formula  space group  functional  remark  result  experiment
triclinic C22H16CoN14S2  P-1, triclinic  DFT-HSE06  -  calculated band gap 3.5 eV  -
hexagonal Au3AgPd3  P6_3/m, hexagonal  DFT-r2SCAN  -  palladium 4d density of states at the Fermi energy per eV per palladium atom 0.42; silver 4d density of states at the Fermi energy per eV per silver atom 0.060; gold 5d density of states at the Fermi energy per eV per gold atom 0.10  -
orthorhombic ZnIrNiCa2  Imm2, orthorhombic  DFT-r2SCAN  -  principal EFG component Vzz at the Ca site -3.32 ×10²¹ V/m²; asymmetry parameter η of the Ca EFG tensor 0.87; abs(CQ) for Ca 3.28 MHz; frequency of the uppermost Ca NQR line 0.645 MHz; principal EFG component Vzz at the Ni site -3.53 ×10²¹ V/m²; asymmetry parameter η of the Ni EFG tensor 0.13  -
Pt5Ga3  Cmmm  DFT-r2SCAN  -  atomic volume 15 Å³/atom  volume 14.74 Å³/atom (diffraction)
monoclinic In3TbPm2Se6  C2/m, monoclinic  r2SCAN+rVV10  -  ΔE(VB1–VB2) 1.59 eV  -
monoclinic TiGaLaO5  C2/c, monoclinic  DFT-r2SCAN  -  hole effective mass mh* at 14° to the [101] axis 1.3 mₑ; hole effective mass mh* at 10° to the [10−1] axis 3.0 mₑ; b-axis hole effective mass 7.1 mₑ  -
triclinic C7H4AsF7N4S3  P-1, triclinic  r2SCAN+rVV10  -  average Bader volume of C 10.2 Å3; average Bader volume of H 6.1 Å3; average Bader volume of As 5.0 Å3; average Bader volume of N 15.5 Å3; average Bader volume of S 17.1 Å3; average Bader volume of F 14.8 Å3  -
triclinic C22H22Ag2N8O6S2  P-1, triclinic  r2SCAN+rVV10  -  occupation n_4d per Ag atom 9.8; mean energy of the filled silver 4d states measured from the valence band edge -1.89 eV; occupation n_2p per C atom 2.8; mean energy of the filled carbon 2p states measured from the valence band edge -5.04 eV; occupation n_2p per O atom 4.9; mean energy of the filled oxygen 2p states measured from the valence band edge -3.38 eV  -
monoclinic Ti2Hf2C3  C2/m, monoclinic  DFT-r2SCAN  -  resistivity × MFP, worst axis 38.5 ×10⁻¹⁶ Ω m²  -
LiSnAs  R-3m  DFT-HSE06  -  calculated band gap 0.0 eV  -
Na2SrCeS4  P2/m  DFT-HSE06  -  calculated minimum direct band gap 2.28 eV; calculated band-gap energy (incl. SOC) 1.97 eV; calculated minimum direct band gap with spin-orbit coupling 2.17 eV  -
trigonal Mo2TlKO8  P-3m1, trigonal  DFT-r2SCAN  -  ΔE(VB1–VB2) 0.00 eV  -
tetragonal Ag5Cu3  P4mm, tetragonal  DFT-r2SCAN  -  imaginary dielectric function ε2 (interband only) at 3 eV 4.7; imaginary dielectric function ε2 (interband only) at 5 eV 4.1  -
Ti6IrGa3  P21/m  DFT-r2SCAN  -  atomic volume 16 Å³/atom  -
cubic Ni4HfMg  F-43m, cubic  DFT-r2SCAN  metallic, and in good metals electrons carry most of the heat  electronic thermal conductivity κe at 300 K estimated using the Wiedemann-Franz law 31 W/m·K; Pugh's ratio B/G 2.18; longitudinal acoustic velocity 5.46 km s⁻¹; transverse sound velocity 2.91 km s⁻¹; Debye-averaged speed of sound 3.25 km s⁻¹; Debye temperature θD 412 K; κ_min 1.1 W/m·K  -
rhombohedral Pd3Mg2Sc2  R-3m, rhombohedral  DFT-r2SCAN  -  ΔHf -0.7 eV atom⁻¹  -
orthorhombic Al5PtRhCa  Imm2, orthorhombic  DFT-r2SCAN  -  average net Bader charge per Ca atom 1.42 e; average net Bader charge per Rh atom -4.08 e; average net Bader charge per Pt atom -4.15 e; average net Bader charge per Al atom 1.36 e  -
tetragonal InHf2Mg  P4/mmm, tetragonal  DFT-r2SCAN  -  ΔHf -0.1 eV atom⁻¹  -
Fr4CuSb2Cl12  C2/m  r2SCAN+rVV10  -  N(EF) 0.11 per eV per atom  -
AgHg2PdF8  P2/m  DFT-r2SCAN  -  convex hull distance ΔE_hull 51 meV atom⁻¹; cohesion energy 2.71 eV atom⁻¹; calculated density 6.95 g/cm³; formation energy with SOC -1.461 eV atom⁻¹  -
CsScNpS5  Cmcm  r2SCAN+rVV10  -  ΔHf -1.8 eV atom⁻¹  -
hexagonal In3AgPtIrY3  P-6, hexagonal  DFT-r2SCAN  -  resistivity × MFP, worst axis 27.0 ×10⁻¹⁶ Ω m²  -
monoclinic La6Te3SeS2  C2/m, monoclinic  r2SCAN+rVV10  -  reflectance (λ = 450 nm) 19 %; reflectance (λ = 550 nm) 16 %; reflectance (λ = 633 nm) 31 %; reflectance (λ = 650 nm) 38 %  -
tetragonal PdCs2I2Br4  I4/mmm, tetragonal  r2SCAN+rVV10  -  average Bader volume of Cs 38.0 Å3; average Bader volume of Pd 16.5 Å3; average Bader volume of I 41.2 Å3; average Bader volume of Br 34.9 Å3  -